Formula, Symmetry, Case, Theory, Remark, Result, observed
TaNb3S8, "C2/m, monoclinic", -, rVV10, without LO-TO splitting, ω_max(Γ) 371 cm⁻¹, -
InGa3Al4Sb8, "R3m, rhombohedral", -, MACE-MPA-0 (machine-learned potential), -, atomic volume 30.6 Å3/atom, -
CsBeAs, P-6m2, -, PBEsol on HSE06 bands+SOC, -, "directionally averaged electron mobility at 300 K 88.74 cm²/Vs; μ_n (⊥ c, T = 300 K) 100.5 cm²/Vs; c-axis electron mobility at 300 K 65.23 cm²/Vs; isotropically averaged hole mobility (T = 300 K) 49.44 cm²/Vs; μ_h in the basal plane at 300 K 72.96 cm²/Vs; hole mobility along the c axis at 300 K 2.391 cm²/Vs", -
InAlP2, "P-4m2, tetragonal", "+3% biaxial strain parallel to (100), zero out-of-plane strain", PET-MAD-S 1.6 (machine-learned potential), -, elastic strain energy 21.16 meV/atom; half-trace of the in-plane stress tensor (compression negative) 4.650 GPa, -
RuRh3, Cmmm, -, GGA-PBEsol, -, frequency of the lowest Γ-point optical mode (negative values denote imaginary frequencies) 129.2 cm⁻¹; electron-phonon coupling strength λ 0.443; electronic MFP λ_e (T = 300 K) 6.440 nm, -
antimony trisulfide, "P-1, triclinic", -, DFT-LDA, -, atomic volume 25.5 Å3/atom, Sb2S3 (Pnma): volume = 24.25 Å³/atom (diffraction)
NaBaSF, "P4/nmm, tetragonal", uniaxially strained by +3.6% along [001], RS-DDH, -, theoretical band gap 5.26 eV, -
Au3Zn, "P4/mmm, tetragonal", -, HSE, -, atomic volume 16.7 Å3/atom, Au3Zn (Cmce): volume = 16.26 Å³/atom (diffraction)
Ca2Ir3As, "R-3m, rhombohedral", -, GGA-PBEsol, -, elastic stiffness constant C33 256.6 GPa; elastic stiffness constant C44 42.80 GPa; Poisson's ratio (Hill) 0.322; longitudinal sound speed in the polycrystalline material 4.562 km/s; polycrystalline transverse sound velocity 2.335 km/s; Debye temperature from elastic wave velocities 300.8 K, -
Ti8ZnCd, Cmmm, -, r²SCAN, -, theoretical band gap 0.00 eV, -
LaCo2Ga, R-3m, -, AM05, -, atomic volume 17.7 Å3/atom, -
MgZn2S2Se, "P3m1, trigonal", -, GW (G0W0@HSE06), -, theoretical band gap 3.46 eV, -
Sc3InN4, "Pmmm, orthorhombic", under biaxial strain of +2.4% in the (010) plane, SCAN+rVV10, -, atomic volume 12.0 Å3/atom, -
Cd4SnTe5, I4/mmm, -, GGA-PBEsol, -, theoretical band gap 0.00 eV, -
BeZn2STe2, "P6_3mc, hexagonal", -, PET-OMat-S+D3(BJ) (machine-learned potential), -, E_form -0.50 eV per atom, -
MoRhCu2, "P4/mmm, tetragonal", -, SG4, -, frequency of the lowest Γ-point optical mode (negative values denote imaginary frequencies) 138.4 cm⁻¹, -
Cu2TiSTe2, C2/m, on the lattice of Cu2ZrSTe2, MS-B86bl, -, "theoretical direct gap E_g,dir 0.374 eV", -
Ir6SiGe, "I-42m, tetragonal", -, r2SCAN-L, -, atomic volume 14.3 Å3/atom, -
CaPdF6, Fm-3m, -, GGA-PBEsol, -, G_H 22.14 GPa; polycrystalline Young's modulus (Hill) 59.08 GPa; elastic stiffness constant C11 148.6 GPa; elastic stiffness constant C12 14.71 GPa; elastic stiffness constant C44 8.17 GPa, -
Sr2Ca4P3At3, "C2/m, monoclinic", -, GGA-PBEsol, -, bulk modulus K 34 GPa, -
Be2SeS, "Cmmm, orthorhombic", -, GGA-PBEsol, -, CBM effective mass 0.46 mₑ, -
strontium peroxide, "C2/c, monoclinic", P = 5 GPa, DD-RSH-CAM, -, theoretical band gap 6.64 eV, -
L12 TiPd3, -, under biaxial strain of +1.5% in the (111) plane, HISS, without LO-TO splitting, ω_max(Γ) 222 cm⁻¹, -
SrZrSO6, "P312, trigonal", sheared by +2.4% between the [11-20] and [0001] axes, HSE, -, "theoretical direct gap E_g,dir 3.999 eV", -
Mg2In2BrCl5, "I4/mmm, tetragonal", -, GGA-PBEsol, -, CBM effective mass 0.36 mₑ, -
SrBaO4, C2/m, -, DD-r2SCANH, -, theoretical band gap 5.68 eV, -
Ba2F2ClBr, "P4mm, tetragonal", -, PET-MAD-S 1.6 (machine-learned potential), -, "κ_l,avg (300 K) 1.779 W m⁻¹ K⁻¹; lattice thermal conductivity perpendicular to the c axis at 300 K 2.103 W m⁻¹ K⁻¹; κ_L along the c axis at 300 K 1.131 W m⁻¹ K⁻¹; average lattice thermal conductivity of the isotopically pure crystal at 300 K 1.786 W m⁻¹ K⁻¹", -
Zn5S2Se2Te, "R3m, rhombohedral", under biaxial strain of -1.5% in the (10-10) plane, HSE12+SOC, -, atomic volume 22.4 Å3/atom, -
CaMnSi2O6, "R-3, rhombohedral", uniaxially strained by -3% along [11-20], PBEsol+SOC, -, largest single-site spin moment (m_max) 4.498 μB; largest absolute orbital contribution to an atom's magnetic moment 0.000 μB, -
InAl2N3, "P-3m1, trigonal", "[11-20] axis strained by +1.6%, remaining dimensions unchanged", HSE, -, theoretical band gap 3.64 eV, -
YScZn4, C2/m, -, GGA-PBEsol, -, average distance from the Zn site to its 10 nearest neighbors 2.849 Å, -
NiSn4, "I4/mmm, tetragonal", "+2.4% biaxial strain parallel to (001), zero out-of-plane strain", SCAN, -, average DOS within approximately ±0.2 eV of the Fermi level 0.491 states/eV per atom, -